We ran PBEsol on the (010) surface of Hg3S2Se (Cm) (12.6 Å film) and found that its electron affinity is 5.04 eV. We ran PBE+D3(BJ) on the (11$\bar{2}$0) surface of CuPt-ordered GaAlAs$_{2}$ (10.0 Å thick film) and found that its electron affinity is 4.37 eV. When the (1 1 0) surface of zinc-blende SiGe (F$\bar{4}$3m) (9.9 Å slab, dangling bonds saturated with H) is calculated with PBE, the electron affinity is 3.42 eV. We ran TPSS on the (010) surface of Al3P2As (Imm2) (11.7 Å film) and found that its electron affinity is 4.45 eV. We ran HSE06 on the (1 1 0) surface of NaCl-type NaBr (6.3 Å thick film) and found that its electron affinity is 2.03 eV. In experiments on NaBr (Fm-3m), the electron affinity is 0.4 eV (experimental parameter quoted from the review by Poole et al.). We ran LDA on the (11$\bar{2}$0) surface of Cd$_{2}$ZnTe$_{3}$ (P3m1) (4.6 Å thick film) and found that its electron affinity is 3.49 eV. We ran HSE06@PBE on a two-dimensional (2D) nanosheet of CaFCl (P3m1) (1 monolayer) (remark: doubtful) and found that its electron affinity is 1.96 eV. When the (11-20) surface of CdZnS2 (R3m) (8.0 Å film) is calculated with PW91+U, the electron affinity is 4.12 eV. When the (1 0 0) surface of Ge$_{4}$Si (C2/m) (5.7 Å slab, dangling bonds saturated with H) is calculated with HSEsol (remark: doubtful: the cell's symmetry or starting geometry may have kept it from a lower structure), the electron affinity is 3.08 eV. We ran PBEsol on the (0 1 0) surface of SrCa$_{3}$O$_{4}$ (C2/m) (3.4 Å thick film) and found that its electron affinity is 1.39 eV. When the (1 0 0) surface of MgZnO$_{2}$ (Pmn2$_{1}$) (4.9 Å thick film) is calculated with HSE06@PBE, the electron affinity is 3.14 eV. When the (010) surface of Cd4S3Se (Cm) (10.6 Å film) is calculated with PBE+D3, the electron affinity is 4.08 eV. We ran PBEsol+D3 on a sheet of InGaSe2 (P3m1) (1 layer) (remark: doubtful) and found that its electron affinity is 4.32 eV. We ran vdW-DF2 on a two-dimensional (2D) nanosheet of Sn$_{3}$SSe$_{5}$ (remark: doubtful) and found that its electron affinity is 5.41 eV. When the (0 1 0) surface of Pb$_{2}$O$_{3}$ (P2$_{1}$/c) (5.8 Å thick film) is calculated with HSE06@PBE, the electron affinity is 4.33 eV. We ran PBE on the (11$\bar{2}$0) surface of ScAlO$_{3}$ (R$\bar{3}$) (10.2 Å thick film) and found that its electron affinity is 2.85 eV. We ran PW91 on the (0001) surface of α-quartz SiO$_{2}$ (9.1 Å thick film) and found that its electron affinity is 4.68 eV. Experiment gives SiO2 (amorphous) an electron affinity of 0.9 eV (298 K). When a two-dimensional (2D) nanosheet of portlandite CaH$_{2}$O$_{2}$ (2 layers thick) is calculated with PBE+D3(BJ), the electron affinity is 1.10 eV. We ran PBEsol+D3(BJ) on a two-dimensional (2D) nanosheet of InSe (R3m) (1 monolayer) and found that its electron affinity is 4.19 eV. Experimentally, InSe (layered, R3m) has an electron affinity of 4.45 eV (few layers). When the (1 0 0) surface of InGa$_{2}$As$_{3}$ (Imm2) (8.1 Å thick film) is calculated with RPBE, the electron affinity is 3.75 eV. We ran PBEsol on the (0001) surface of β-Si$_{3}$N$_{4}$ (P6$_{3}$/m) (5.8 Å thick film) and found that its electron affinity is 3.93 eV. Measurements on Si3N4 (amorphous) find an electron affinity of 2 eV. When a two-dimensional (2D) nanosheet of PtS$_{2}$ (P$\bar{3}$m1) (3 layers thick) is calculated with HSE06, the electron affinity is 4.73 eV. When a two-dimensional (2D) nanosheet of InTe is calculated with r²SCAN, the electron affinity is 3.95 eV. When a two-dimensional (2D) nanosheet of HfZrSe$_{4}$ (C2/m) (1 monolayer) is calculated with LDA, the electron affinity is 5.40 eV.